DFT results

theta-Al2O3 was studied in PET-OMAD-S (machine-learned potential), where its atomic volume equals 9 Å3/atom. When it is measured, the volume is 9.37 Å³/atom (diffraction). Within rSCAN, Rb2MnF5 (No. 123) is found to have a largest local magnetic moment (spin contribution) of 3.724 μB. In experiments on it, the ordered moment is 3.3 μB (for Mn, neutron powder diffraction). Within DFT-r2SCAN, Ga6AsP5 (No. 21) (uniaxial [010] strain of -0.8%) is found to have an a of 5.498 angstrom, a unit-cell edge length b of 16.32 angstrom, a unit-cell parameter c of 5.499 angstrom, a mass per unit volume of 4.364 g/cm3, a nearest-neighbor distance averaged over all atoms of 2.365 angstrom and a shortest bond length from Ga to its first coordination sphere of 2.358 angstrom. Within DFT-PBEsol, Fe3Ir13 (No. 38) is found to have an atomic volume of 14 Å3/atom.